formula & symmetry & case & functional & remark & result & observed \\
\hline
GaAlP$_2$ & P3m1 & under 2 GPa pressure & PET-OMAD-S+D3(BJ) (machine-learned potential) & - & V/N 19 A^3/atom & - \\
GaAl$_2$As$_3$ & I$\bar{4}$m2 & - & HSE06@PBE & - & calculated band gap 2.0 eV & - \\
zincblende SiGe & - & under 1 GPa pressure & DFT-PBEsol & - & V/N 21 A^3/atom & - \\
ScGaN$_2$ & P3m1 & at the lattice parameters of ScInN$_2$ & DFT-PBEsol & - & electron band mass 0.16 m_0 & - \\
InTe & Fm$\bar{3}$m & under 8 GPa pressure & DFT-PBEsol & - & calculated band gap 0.0 eV & InTe (I4/mcm) at ambient pressure: band gap 0.22 eV (polycrystal, optical absorption) \\
RhCuAl$_4$ & I422 & - & SevenNet-l3i5 (machine-learned potential) & - & V/N 15 A^3/atom & - \\
PbSnSe2 & R-3m & - & DFT-PBEsol & - & G$_H$ 31.58 GPa; Hill Young's modulus E$_H$ 79.45 GPa; C$_{11}$ 94.74 GPa; C$_{12}$ 26.45 GPa; C$_{13}$ 42.59 GPa; C$_{33}$ 79.71 GPa & - \\
BN & P$\bar{6}$m2 & - & PBEsol on HSE06 bands + SOC & - & direction-averaged μ$_e$ at 300 K 34.74 cm²/(V s); μ$_e$ in the basal plane at 300 K 50.07 cm²/(V s); 300 K electron mobility along the crystallographic c-axis 4.063 cm²/(V s); electron mobility at 300 K averaged over directions in the strained plane 50.07 cm²/(V s); electron mobility μ$_e$ normal to the strain plane at 300 K 4.063 cm²/(V s); directionally averaged hole mobility at 300 K 89.99 cm²/(V s) & BN (F-43m): electron mobility 825 cm²/(V s) (295 K, Hall mobility, Hall effect); BN (cubic, F-43m): electron mobility 200 cm²/(V s) (300 K), hole mobility 500 cm²/(V s) (300 K) \\
metacinnabar (HgS) & - & - & DFT-PBEsol & - & bulk elastic modulus 60 GPa & HgS (phase not stated): bulk modulus 68.6 GPa \\
wurtzite BP & P63mc & - & PBEsol on HSE06 bands + SOC & doubtful & direction-averaged μ$_e$ at 300 K 3428 cm²/(V s); μ$_e$ in the basal plane at 300 K 2732 cm²/(V s); 300 K electron mobility along the crystallographic c-axis 4820 cm²/(V s); directionally averaged hole mobility at 300 K 1958 cm²/(V s); basal-plane μ$_p$ at 300 K 2109 cm²/(V s) & BP (F-43m): electron mobility 120 cm²/(V s) (300 K, drift mobility, purest material), electron mobility 40 cm²/(V s) (300 K), hole mobility 70 cm²/(V s) (300 K), hole mobility 500 cm²/(V s) (1e+18 carriers per cm³, 295 K); BP (zincblende, F-43m): electron mobility 40 cm²/(V s) (300 K, approximate) \\
Zr$_3$Si & Pm$\bar{3}$m & - & PET-OMAD-S (machine-learned potential) & - & E$_{form}$ -0.5 eV/atom & Zr3Si (P42/n): formation enthalpy -52 kcal/mol (single crystal, 298.15 K) \\
TaNb$_2$ & Fd$\bar{3}$m & - & DFT-PBEsol & - & V/N 18 A^3/atom & - \\